DFT results

Rh3IrAl4 [P4/mmm, No. 123] (-2% (110) biaxial strain) was studied in TM, where its density of states within about 0.2 eV of the Fermi energy equals 0.276 states/eV per atom. Al2Ni [I4/mcm] was studied in rSCAN, where its density of states within about 0.4 eV of the Fermi energy equals 0.373 states/eV per atom. Within HSE06, chalcopyrite copper aluminium ditelluride (uniaxial strain ε = -0.75% along [001]) is found to have a theoretical electronic band gap of 2.20 eV. In the lab, unstrained CuAlTe2 (chalcopyrite, I-42d) shows a band gap of 2.06 eV (300 K). Within rev-vdW-DF2, tetragonal bismuth iron oxide is found to have a total magnetic moment per atom of 0.00 μB per atom. Measurements on BiFeO3 (perovskite) find a saturation moment per atom of 0.01 μB (in a saturating field, 5 K, weak ferromagnetism of canted antiferromagnet, epitaxial film, SQUID magnetometry). Cu2HgPbSe2Te2 [C2, No. 5] (uniaxial strain ε = -1% along [001]) was studied in r2SCAN, where its mean atomic volume equals 28.2 Å3/atom. Within r2SCAN, Y3RhAgPdGa3 [P-6, No. 174] (uniaxial ε_[11-20] = +1.5%, ε⊥ = 0) is found to have a density of states within about 0.2 eV of the Fermi energy of 0.762 states/eV per atom, an E(ε) − E(0) of 1.883 meV atom⁻¹ and a σ_uniaxial (tensile > 0) of 1.897 GPa. Within r2SCAN, In5GaAlP7 [R3m] (+1.2% biaxial strain in the (0001) plane) is found to have a cell parameter a of 4.134 Å, a c of 69.75 Å, a mass per unit volume of 4.283 g/cm3, a ⟨dNN⟩ of 2.482 Å, a minimum first-shell distance around Al of 2.356 Å and a d_max from Al to its first coordination shell of 2.480 Å. Within HSE06, Ag9Al5Si [R3, No. 146] is found to have a mean atomic volume of 18.1 Å3/atom. Within MACE-MPA-0 (machine-learned potential), Ca3NdPd4 [P4/mmm] is found to have a Voigt–Reuss–Hill shear modulus of 22.93 GPa, a Young's modulus (Voigt–Reuss–Hill average) of 60.73 GPa, an elastic stiffness coefficient c11 of 86.30 GPa, an elastic stiffness coefficient c12 of 44.37 GPa, an elastic stiffness coefficient c13 of 42.32 GPa and an elastic stiffness coefficient c33 of 87.52 GPa. A 2D form of OsReO6 (both in-plane lattice constants changed by +3.2%) was studied in r2SCAN (remark: doubtful: two programs disagree under PBEsol), where its E(ε) − E(0) equals 36.25 meV atom⁻¹. C4H8N3O4As [P1] (at 1 GPa) was studied in r2SCAN+D3(BJ), where its mean atomic volume equals 9.1 Å3/atom. Within HISS, C30H10F6N2O4S2 [P21/c, No. 14] is found to have a theoretical lowest direct bandgap of 1.684 eV. Within r2SCAN, In2Al2P3Sb [R3m] (-2% biaxial strain in the (11-20) plane) is found to have a cell parameter a of 4.069 Å, a c of 40.13 Å, a mass per unit volume of 4.242 g/cm3, a ⟨dNN⟩ of 2.449 Å, a minimum first-shell distance around P of 2.332 Å and a d_max from P to its first coordination shell of 2.540 Å. Within mTASK, zinc blende magnesium selenide [F-43m, No. 216] (+1.5% (001) biaxial strain) is found to have a threshold energy for strong absorption (10 per micrometer) of 6.677 eV, a reflectance at 589 nm of 8.606 %, a refractive index n (λ = 589 nm) of 1.830, a k at 589 nm of 0.000, a refractive index n (λ = 193 nm) of 2.433 and a k at 193 nm of 0.120. In experiments on unstrained MgSe (rock salt, Fm-3m), the refractive index is 2.44 (at 589 nm). Within MS-PBEl, CoAg2Cu3 [P3m1, No. 156] (remark: doubtful) is found to have a spin polarization near EF of -28.05 %. Within rev-vdW-DF2, hafnium trisulphide [P21/m, No. 11] (uniaxial strain ε = -0.5% along [010]) is found to have a mean atomic volume of 20.4 Å3/atom. Within r2SCAN, VHfS4 [I-4, No. 82] is found to have a mean atomic volume of 26.7 Å3/atom. Within PET-MAD-S 1.6 (machine-learned potential), Mo3Te4 [R-3] (-0.8% biaxial strain in the (11-20) plane) is found to have an E(ε) − E(0) of 0.508 meV atom⁻¹ and a half-trace of the in-plane stress tensor (compression negative) of -0.423 GPa. Within MACE-MPA-0 (machine-learned potential), SnSi3 [P-4m2] is found to have a bulk modulus B of 74 GPa. Within SevenNet-l3i5 (machine-learned potential), vysotskite (palladium monosulfide) (uniaxial strain ε = +1.2% along [100]) is found to have a mean atomic volume of 17.8 Å3/atom. Measurements on unstrained PdS (P42/m) find a volume of 17.08 Å³/atom (diffraction). Within SevenNet-l3i5 (machine-learned potential), InGaBi2 [P-4m2, No. 115] is found to have a bulk modulus B of 38 GPa. Within PBEsol+DMFT, IrMn [P4/mmm] (+1.2% shear strain between [110] and [001]) is found to have a theoretical electronic band gap of 0.00 eV. InRuO3 [Pnma, No. 62] was studied in TM, where its mean atomic volume equals 11.3 Å3/atom. Within LDA, CaSnBr4 [C2/m, No. 12] is found to have a mean atomic volume of 30.7 Å3/atom.